Simulation summary

We ran LDA on CrB2 (P63/mmc) and found that its atomic volume is 7 Å³ per atom. When CrB2 (P6/mmm) is measured, the volume is 7.82 Å³/atom (diffraction).

We ran MACE-MPA-0 (machine-learned potential) on monoclinic Pt3PdB2 (No. 6) and found that its atomic volume is 13 Å³ per atom.

When trigonal Ag2LaBaSb2 (No. 164) is calculated with WC, the atomic volume is 28 Å³ per atom.

We ran r²SCAN on rhombohedral Sn2Pb3Se4Te (No. 160) and found that its atomic volume is 30 Å³ per atom.

We ran r2SCAN+D4 on rhombohedral CS14 (No. 166) and found that its atomic volume is 26 Å³ per atom. Measurements on CS14 (R-3m) find a volume of 25.30 Å³/atom (diffraction).

When ScNi4Au (F-43m) (+3.6% uniaxial strain along [111]) is calculated with HSE, the atomic volume is 13 Å³ per atom.

We ran AM05 on cubic Cs3SeO4H (No. 215) and found that its atomic volume is 26 Å³ per atom.

We ran HSE on BaSi2 (P6/mmm) and found that its atomic volume is 25 Å³ per atom. In the lab, BaSi2 (P6/mmm) shows a volume of 26.87 Å³/atom (diffraction).

When L12 Rh3Nb (-1% isotropic strain within the (111) plane) is calculated with PET-OMat-S (machine-learned potential), the atomic volume is 15 Å³ per atom. In experiments on unstrained Rh3Nb (Pm-3m), the volume is 14.34 Å³/atom (diffraction).

We ran r2SCAN+rVV10 on trigonal Ni2AlCu3 (No. 156) and found that its atomic volume is 11 Å³ per atom.

When tetragonal CdNa2SiSe4 (No. 121) is calculated with r2SCAN+D3(BJ), the atomic volume is 23 Å³ per atom.

When monoclinic Sn2SrBaTe4 (No. 10) is calculated with rev-vdW-DF2, the atomic volume is 36 Å³ per atom.

When tetragonal MoGaO4F (No. 129) is calculated with r2SCAN+D3(BJ)-ATM, the atomic volume is 13 Å³ per atom.

When fluorite calcium difluoride (-0.75% [110] uniaxial strain) is calculated with GGA-PBEsol, the atomic volume is 13 Å³ per atom. Experiment gives unstrained CaF2 (Fm-3m) a volume of 13.58 Å³/atom (diffraction).

We ran mBEEF on cubic Ag3Pt (No. 221) (-1% isotropic strain within the (111) plane) and found that its atomic volume is 16 Å³ per atom.

When cubic ZrSr6O8 (No. 225) (+1.5% [111] uniaxial strain) is calculated with MACE-MPA-0 (machine-learned potential), the atomic volume is 18 Å³ per atom.

We ran GGA-PBEsol on rhombohedral In2LaNaCl6 (No. 146) and found that its atomic volume is 31 Å³ per atom.

When CaIrO3-type magnesium metagermanate (-2% isotropic strain within the (010) plane) is calculated with rMS-RPBEl, the atomic volume is 9 Å³ per atom. In experiments on unstrained MgGeO3 (C2/c), the volume is 10.88 Å³/atom (293 K, diffraction).

We ran N12 on hexagonal Zr4B2TeSe (No. 187) and found that its atomic volume is 18 Å³ per atom.

We ran vdW-DF3-opt2 on TiMoS2Se2 (P-6m2) and found that its atomic volume is 20 Å³ per atom.

When orthorhombic Al5NbTi2 (No. 47) is calculated with LDA, the atomic volume is 15 Å³ per atom.

When trigonal SnGe3C2 (No. 156) (+1.6% isotropic strain within the (0001) plane) is calculated with GGA-PBEsol, the atomic volume is 17 Å³ per atom.

We ran HISS on orthorhombic ZnCd3STe3 (No. 38) and found that its atomic volume is 31 Å³ per atom.

We ran GGA-PBEsol on beta-moly disilicide (+1.2% isotropic strain within the (10-10) plane) and found that its atomic volume is 13 Å³ per atom. Measurements on unstrained MoSi2 (I4/mmm) find a volume of 13.42 Å³/atom (diffraction).

When cubic La4O (No. 221) (-2.4% isotropic strain within the (110) plane) is calculated with GGA-PBEsol, the atomic volume is 26 Å³ per atom.

We ran r²SCAN on HfNb3Ta4Ge4 (Amm2) and found that its atomic volume is 18 Å³ per atom.

When monoclinic Al3InP2Sb2 (No. 8) (-2% isotropic strain within the (001) plane) is calculated with r2SCAN+SOC, the atomic volume is 25 Å³ per atom.

We ran rev-vdW-DF2 on Hf2WPd (P4/mmm) (+3% uniaxial strain along [110]) and found that its atomic volume is 18 Å³ per atom.

When MgCdHg4Te6 (P3m1) (+0.5% biaxial strain in the (0001) plane) is calculated with PET-OMat-S (machine-learned potential), the atomic volume is 37 Å³ per atom.

When monoclinic Ir3Ni5Ta4 (No. 12) is calculated with BEEF-vdW, the atomic volume is 14 Å³ per atom.

When cubic ZnMn3C (No. 221) (+1.2% isotropic strain within the (110) plane) is calculated with GGA-PBEsol, the atomic volume is 11 Å³ per atom.

We ran vdW-DF3-opt1 on cubic GaAg3 (No. 221) and found that its atomic volume is 17 Å³ per atom.